PtHg (P4/mmm): theory against experiment

### Volume
| source | value | notes |
|---|---|---|
| OFR2 | 17.29 Å³/atom | calculated |
| optB86b-vdW | 17.64 Å³/atom | calculated |
| PBEsol | 17.16 Å³/atom | calculated |
| PBE | 18.07 Å³/atom | calculated |
| vdW-DF2 | 20.56 Å³/atom | calculated |
| PBE0 | 17.55 Å³/atom | calculated |
| vdW-DF-cx | 17.3 Å³/atom | calculated |
| MS2 | 17.05 Å³/atom | calculated |
| r2SCAN+D4 | 17.41 Å³/atom | calculated |
| revTPSS | 17.12 Å³/atom | calculated |
| r2SCAN | 17.59 Å³/atom | calculated |
| HSE06 | 17.53 Å³/atom | calculated |
| rVV10 | 18.71 Å³/atom | calculated |
| revPBE+D3 | 17.11 Å³/atom | calculated |
| experiment | 16.88 Å³/atom | diffraction |

### Lattice constant c
| source | value | notes |
|---|---|---|
| PBE | 3.934 Å | calculated |
| PBE+D3 | 3.896 Å | calculated |
| r2SCAN+D3 | 3.884 Å | calculated |
| HSEsol | 3.854 Å | calculated |
| B3LYP | 3.976 Å | calculated |
| AM05 | 3.863 Å | calculated |
| LDA | 3.841 Å | calculated |
| PBEsol | 3.874 Å | calculated |
| revPBE | 3.958 Å | calculated |
| PBE0 | 3.888 Å | calculated |
| revPBE+D3 | 3.878 Å | calculated |
| HSE06 | 3.894 Å | calculated |
| OFR2 | 3.888 Å | calculated |
| r2SCAN | 3.908 Å | calculated |
| experiment | 3.825 Å | diffraction |

### Lattice constant a
| source | value | notes |
|---|---|---|
| B3LYP | 3.068 Å | calculated |
| PBE | 3.029 Å | calculated |
| PBEsol | 2.975 Å | calculated |
| HSE06 | 3 Å | calculated |
| BLYP | 3.105 Å | calculated |
| r2SCAN0 | 2.991 Å | calculated |
| r2SCAN+rVV10 | 2.985 Å | calculated |
| HSEsol | 2.97 Å | calculated |
| rev-vdW-DF2 | 3.002 Å | calculated |
| vdW-DF2 | 3.159 Å | calculated |
| SCAN | 2.958 Å | calculated |
| r2SCAN | 3 Å | calculated |
| LDA | 2.952 Å | calculated |
| PBE0 | 3.005 Å | calculated |
| experiment | 2.971 Å | diffraction |